Task: estimate the DFT-HSE06 result for Ag₃Mo (space group Pmmm).
Answer: computed energy band gap 0.0 eV

Q: What does DFT-HSE06 give for ordered In₀.₅Ga₀.₅Se (space group Cc)?
A: The computed energy band gap is 1.2 eV.

Task: estimate the MS0 result for Al₃CoAg₂ (space group P4/mmm).
Answer: computed energy band gap 0.0 eV

Task: estimate the HISS result for Y₂OS₂ (space group Cmc2₁).
Answer: computed energy band gap 3.7 eV

Task: estimate the LDA (VWN) result for VAu (space group P4/nmm) (at 8 GPa).
Answer: computed energy band gap 0.0 eV

Q: What does DFT-HSE06 give for Ti4WCo3 (space group P4/mmm)?
A: The computed energy band gap is 0.0 eV.

Q: What does DFT-PBEsol give for Ga₄BAs₅ (space group I4̄m2) (ε_[100] = -1%, uniaxial)?
A: The computed energy band gap is 0.4 eV.

Task: estimate the DD-PBE0 result for CsBr (space group P63/mmc) (on the lattice of CsI).
Answer: computed energy band gap 7.2 eV
Experimentally, unstrained CsBr (Pm-3m) has a band gap of 7.3 eV.

Task: estimate the TASK result for ZrPtSe2Te2 (space group P3m1) (-0.75% uniaxial strain along [11-20]).
Answer: computed energy band gap 0.0 eV

Q: What does DFT-HSE06 give for Al₃Rh₂Ru (space group P4/mmm) (fixed RuCo₂Al₃ cell)?
A: The computed energy band gap is 0.0 eV.

Task: estimate the r²SCAN+rVV10 result for SeS (space group P1) (remark: doubtful: it relaxed to a cell whose proportions differ from the given one's by over 8%).
Answer: computed energy band gap 1.6 eV

Task: estimate the DFT-r2SCAN result for Y2CrN (space group R-3m) (+3% biaxial strain in the (0001) plane).
Answer: computed energy band gap 0.0 eV

Task: estimate the r²SCANh result for GaCu₂BTe₄ (space group I4̄).
Answer: computed energy band gap 1.6 eV

Q: What does DFT (LDA) give for YScGe2O7 (space group C2)?
A: The computed energy band gap is 4.1 eV.

Task: estimate the GW (G₀W₀@HSE06) result for KLi2F3 (space group Immm) (+1.6% biaxial strain in the (010) plane, other dimensions held).
Answer: computed energy band gap 11.7 eV

Task: estimate the DFT-HSE06 result for ZrLiNO (space group Pmmn).
Answer: computed energy band gap 2.9 eV

Q: What does B1WC give for Cs₂P₂S₅O (space group Imm2)?
A: The computed energy band gap is 3.8 eV.

Q: What does HISS give for Zr3Ti2Zn (space group P4/mmm)?
A: The computed energy band gap is 0.0 eV.

Q: What does DFT-r2SCAN give for ZnIr₂La₂ (space group Immm) (fixed La₂Ni₂Zn cell)?
A: The computed energy band gap is 0.0 eV.

Q: What does SCAN+rVV10 give for GaCu₂Si (space group P4/mmm) (fixed Ni₂GaSi cell)?
A: The computed energy band gap is 0.0 eV.

Q: What does HSEsol give for K2AuBr3Cl (space group Amm2) (remark: doubtful: a missing or small moment may come from starting with too little spin, or none)?
A: The computed energy band gap is 0.0 eV.

Task: estimate the DFT-HSE06 result for Ba₂Sb₂O₂Te₃ (space group C2/m).
Answer: computed energy band gap 1.2 eV

Task: estimate the AK13 result for In₂SrO₄ (space group P2₁/m).
Answer: computed energy band gap 3.5 eV
Experiment gives In2SrO4 (tunnel structure, Pnma) a band gap of 3.6 eV.

Task: estimate the DFT-HSE06 result for WCa₃O₆ (space group C2/m) (ε_[100] = -1.5%, uniaxial).
Answer: computed energy band gap 4.6 eV
Experimentally, unstrained WCa3O6 (P21/c) has a band gap of 3.6 eV (powder, diffuse reflectance).